{"compound": "tetragonal MnFeNi6", "space_group": "P4/mmm", "system": "+0.8% biaxial strain in the (001) plane", "method": "MEAM (force field)", "volume [Å³/atom]": 11.3}
{"compound": "hexagonal TiAl", "space_group": "P-6m2", "method": "PBE", "volume [Å³/atom]": 16.7}
{"compound": "trigonal Zn2NCl", "space_group": "P3m1", "system": "+2% biaxial strain in the (0001) plane", "method": "PBE+D3(BJ)", "volume [Å³/atom]": 17.1}
{"compound": "NiAg2Cu4", "space_group": "I4mm", "system": "at 4 GPa", "method": "vdW-DF-cx", "volume [Å³/atom]": 12.6}
{"compound": "orthorhombic CuAuBrI", "space_group": "Pmm2", "method": "PBEsol", "volume [Å³/atom]": 27.1}
{"compound": "orthorhombic MnIr3", "space_group": "Cmcm", "system": "-2% biaxial strain in the (001) plane", "method": "PBEsol", "volume [Å³/atom]": 13.0}
{"compound": "monoclinic Hf2ZrTiN4", "space_group": "P2/m", "system": "+1% biaxial strain in the (001) plane", "method": "PET-OMat-S (machine-learned potential)", "volume [Å³/atom]": 11.5}
{"compound": "rhombohedral InGa2AlSb4", "space_group": "R3m", "system": "+3% uniaxial strain along [0001]", "method": "SevenNet-0 (machine-learned potential)", "volume [Å³/atom]": 32.0}
{"compound": "tetragonal MgSnO2", "space_group": "P4mm", "system": "at 6 GPa", "method": "SevenNet-0+D3(BJ) (machine-learned potential)", "volume [Å³/atom]": 13.6}
{"compound": "orthorhombic In4N3As", "space_group": "Pmm2", "method": "GFN1-xTB (tight binding)", "volume [Å³/atom]": 19.1}
{"compound": "Sn2CdO3", "space_group": "P4/nmm", "method": "rev-vdW-DF2", "volume [Å³/atom]": 19.0}
{"compound": "NiAs-type BaO", "system": "+0.5% biaxial strain in the (0001) plane", "method": "MACE-MPA-0 (machine-learned potential)", "volume [Å³/atom]": 21.8}
{"compound": "In2AlN3", "space_group": "Cmc21", "method": "PBE", "volume [Å³/atom]": 14.0}
{"compound": "IrCo3", "space_group": "Cmmm", "method": "SevenNet-l3i5 (machine-learned potential)", "volume [Å³/atom]": 11.7}
{"compound": "tetragonal RhCoPt2", "space_group": "P4/mmm", "method": "PBE", "volume [Å³/atom]": 14.2}
{"compound": "Nb3TaCN3", "space_group": "Pmm2", "method": "PBE", "volume [Å³/atom]": 10.9}
{"compound": "wurtzite CuCl", "method": "SevenNet-l3i5 (machine-learned potential)", "volume [Å³/atom]": 19.7, "experiment": "volume 21.25 Å³/atom (diffraction)"}
{"compound": "TiSi7C8", "space_group": "P3m1", "method": "LDA", "volume [Å³/atom]": 10.5}
{"compound": "cubic FeGa4", "space_group": "Im-3m", "method": "MS2", "remark": "doubtful", "volume [Å³/atom]": 16.5}
{"compound": "monoclinic In6N5P", "space_group": "Cm", "method": "GFN1-xTB (tight binding)", "volume [Å³/atom]": 18.9}
{"compound": "orthorhombic ZrCo3Si4", "space_group": "Pmm2", "method": "PET-OMat-S (machine-learned potential)", "volume [Å³/atom]": 13.0}
{"compound": "In2GaAlO6", "space_group": "Cm", "system": "+1% biaxial strain in the (001) plane", "method": "LDA", "volume [Å³/atom]": 11.4}
{"compound": "orthorhombic BaCr2Al2O7", "space_group": "Cmcm", "method": "PBE+U", "volume [Å³/atom]": 13.1}
{"compound": "Eu2PrZn2Al10", "space_group": "Imm2", "method": "PBE+U", "volume [Å³/atom]": 20.8}